## (100) MnP-type palladium monogermanide surface (Pnma), 8.6 Å film
optB88-vdW results
surface energy per unit area: 1.40 J m-2

## silica, (001)-oriented film, about 9 Å thick, with S for the outermost O
PBEsol results
avg. NN distance r_NN: 1.662 Å
geometric thickness (center to center of the outermost atoms): 9.283 Å
separation between a replacement atom and the closest atom in the rest of the thin film: 1.938 Å

## (11-20) Al2PAs surface (R3m), 9.9 Å film
PBEsol results
surface energy per unit area: 0.88 J m-2

## (11-20) magnesium germanium nitride surface (P3m1), 4.8 Å film
PBE+D3 results
electron affinity χ: 4.27 eV

## Al2B3As3P2 (Cm)
PET-MAD-S 1.6+D3(BJ) (machine-learned potential) results
polycrystalline longitudinal elastic wave velocity v_l: 7.227 km/s
speed of sound (shear waves, polycrystal): 4.393 km/s
Debye temperature from elastic constants: 576.3 K

## Ni2ScSi2 (I4/mmm), neutral vacant nickel site (Va_Ni), 25-atom cell
PBE results
remark: doubtful: the average over energy may be far from the value at the Fermi level itself, and can even change the other way
electronic DOS in a window of about ±0.4 eV centered on the Fermi energy: 0.613 states/eV per atom

## Ga5In3N8 (P3m1), neutral indium antisite on the gallium site (In_Ga) (site 5 of 5), 48-atom cell, from the pure elements
PET-OMat-S+D3(BJ) (machine-learned potential) results
energy of formation: 1.04 eV

## silicon carbide (Imm2), neutral carbon antisite on the silicon site (C_Si) (site 1 of 3), 30-atom cell, Si-rich
MACE-MPA-0 (machine-learned potential) results
energy of formation: 1.44 eV

## Ge3Si3N8 (P-6), germanium-site indium (In_Ge), 1 in 6
PBE results
unit cell dimension a: 8.015 Å
length of lattice vector c: 3.040 Å
average nearest-neighbor distance at the 4-coordinate dopant site: 2.049 Å
ΔV_atom/V_atom: 3.460 %

## phenacite-type germanium nitride, neutral germanium self-interstitial (Ge_i), 28-atom cell
r²SCAN results
remark: doubtful
net magnetic moment of the simulation cell (spin only): 0.389 Bohr magnetons
maximum atom-resolved spin moment: 0.145 Bohr magnetons

## Al2GaPAs2 (P3m1), neutral copper interstitial defect (Cu_i), 24-atom cell, from the pure elements
r²SCAN results
remark: doubtful: it includes the strain energy of another functional's geometry
energy of formation: 2.16 eV

## (110) double perovskite ReBa2LiO6 surface (Fm-3m), 11.4 Å film
PBEsol results
avg. NN distance r_NN: 2.061 Å
slab thickness between the outermost nuclei: 11.06 Å
minimum interatomic distance: 1.788 Å

## Pt4Pd2Ge3 (Amm2)
MS2 results
remark: doubtful: it includes the strain energy of another functional's geometry
formation energy: -0.46 eV/atom

## MnLiAs (P4/nmm)
PBEsol results
remark: not the ground state
unit cell dimension a: 3.824 Å
length of lattice vector c: 6.137 Å

## MoWO6 (Pm), 2D form, 1 layer
PBEsol results
remark: doubtful
E_vac − E_VBM: 8.71 eV

## (0001) α-quartz germanium dioxide surface, 9.6 Å film
rigid-ion Morse (force field) results
surface energy per unit area: 1.22 J m-2

## tungsten sulfoselenide (P-3m1), 2D form, 3 layers
PET-OMat-S+D3(BJ) (machine-learned potential) results
cleaving energy: 0.57 J m-2

## romarchite (tin monoxide), 2D form, 2 layers
PBE+D3(BJ) results
electron affinity χ: 3.52 eV
observed: SnO (P4/nmm): electron affinity = 3.8 eV (printed film about 4 nm thick, UPS)

## α-Ta2C (P-3m1)
PBEsol results
unit cell dimension a: 3.098 Å
length of lattice vector c: 4.925 Å
density: 15.17 g cm⁻³
avg. NN distance r_NN: 2.180 Å
minimum interatomic distance: 2.180 Å
observed: a = 3.1, c = 4.93 Å (hexagonal), density = 15.05 g/cm³ (Mo2C type, x-ray)

## TiAu4 (I4/m), (110) surface, 13.7 Å film
r²SCAN results
avg. NN distance r_NN: 2.786 Å
slab thickness between the outermost nuclei: 12.75 Å
minimum interatomic distance: 2.718 Å

## HfSTe (P3m1), 2D form, 2 layers
PBE+D3(BJ) results
cleaving energy: 0.45 J m-2

## epsilon-indium monoselenide, 2D form, 2 layers
optB88-vdW results
electron affinity χ: 5.06 eV
observed: InSe (layered, R3m): electron affinity = 4.45 eV (few layers)

## Co3Ni2Cu (P-3m1)
PET-OMat-S (machine-learned potential) results
G_VRH: 87.26 GPa
Young's modulus (Voigt–Reuss–Hill average): 224.6 GPa
c11: 324.7 GPa
c12: 114.3 GPa
c13: 89.95 GPa
c33: 345.1 GPa

## Ga6P5As (Cm), neutral vacant gallium site (Va_Ga) (site 3 of 6), 36-atom cell
PBE results
mean radial displacement of the defect's first coordination shell (positive outward): 0.017 Å
largest atomic shift in the host crystal: 0.565 Å

## (11-20) Al2NP surface (R3m), 3.4 Å film
PBE results
avg. NN distance r_NN: 1.935 Å
slab thickness between the outermost nuclei: 2.659 Å
minimum interatomic distance: 1.810 Å

## Nb2Ta2CN3 (P3m1)
PBEsol results
density: 11.84 g cm⁻³
avg. NN distance r_NN: 2.182 Å
unit cell dimension a: 2.980 Å
length of lattice vector c: 10.98 Å
N–neighbour distance averaged over the 6 closest atoms: 2.209 Å
C–neighbour distance averaged over the 6 closest atoms: 2.177 Å

## BaGe3 (P63/mmc)
PBEsol results
remark: doubtful
electronic DOS in a window of about ±0.2 eV centered on the Fermi energy: 0.286 states/eV per atom

## MgZnTe2 (Pmc21)
HSE06@PBE results
computed VBM–CBM gap: 2.31 eV

## BeAu (P213)
PBEsol results
cell volume per atom: 12.6 Å3/atom
observed: volume = 12.71 Å³/atom (diffraction)

## (11-20) Cd2AsCl surface (R3m), 4.4 Å film
r²SCAN results
remark: doubtful: it includes the strain energy of another functional's geometry
surface energy per unit area: 0.17 J m-2

## In2TeSe, sheet
PBE results
remark: doubtful
E_vac − E_VBM: 5.44 eV

## ScCuSi (P-62m), In substituting for Si (next to 6 Cu and 3 Sc), 1 in 9
PBE results
electronic DOS in a window of about ±0.4 eV centered on the Fermi energy: 0.305 states/eV per atom